Calculated properties

Within GGA-PBE, Sr2TiPbO6 (P4/mmm) is found to have a calculated band gap of 0.5 eV.
Co₄TaZrSi₄ (C2/m, #12) was studied in GGA-PBEsol, where its calculated band gap equals 0.0 eV.
Experiment gives Si0.5Ge0.5 (alloy, amorphous) an optical gap of 1.45 eV (film, hydrogenated a-Si,Ge:H, about 50 at.% Ge, glow discharge, Tauc plot). Within HSE, SiGe (R3̄m, #166) (+3% biaxial strain in the (10-10) plane) (remark: doubtful: the step to a band edge, which was taken from another method's bands, may not hold here) is found to have a calculated band gap of 0.5 eV.
Within B3LYP, PbSnO₂ (Pmma, #51) is found to have a calculated band gap of 1.6 eV.
HfVN2 (P3m1) was studied in vdW-DF-cx, where its calculated band gap equals 0.0 eV.
Within GGA-PBEsol, Cd₅HgSe₆ (Cm, #8) (+2.4% uniaxial strain along [100], other dimensions held) is found to have a calculated band gap of 0.2 eV.
Within HSE, LaVTe₄ (P2/m, #10) is found to have a calculated band gap of 0.0 eV.
When WSSe (P3m1) is measured, the optical gap is 1.84 eV (film, 1 layer, photoluminescence band centre). Within GFN1-xTB (tight binding), WSSe (P6̄m2, #187) is found to have a calculated band gap of 1.0 eV.
Zn₂In₃AlO₈ (R3̄m, #166) was studied in GGA-PBEsol, where its calculated band gap equals 1.7 eV.
Within GGA-PBE, TiRuNbN₃ (P3m1, #156) is found to have a calculated band gap of 0.0 eV.
Within r²SCAN, Ni2AsBr (P-4m2) (+1.2% uniaxial strain along [100]) is found to have a calculated band gap of 0.0 eV.
Within GGA-PBE, Be₂YN₂Cl (P6̄m2, #187) is found to have a calculated band gap of 1.1 eV.
Within HSE03, InCuO (P4₃22, #95) (at 6 GPa) is found to have a calculated band gap of 0.0 eV.
Within r2SCAN+rVV10, HfPtS₄ (P2/m, #10) (-3.6% biaxial strain in the (100) plane, other dimensions held) is found to have a calculated band gap of 0.8 eV.
Within r²SCAN, Zr₂HfO₆ (I4/mmm, #139) (at 3 GPa) is found to have a calculated band gap of 4.0 eV.
KYCdN₂ (Pmm2, #25) (on the lattice of RbYCdN2) was studied in TPSS, where its calculated band gap equals 0.2 eV.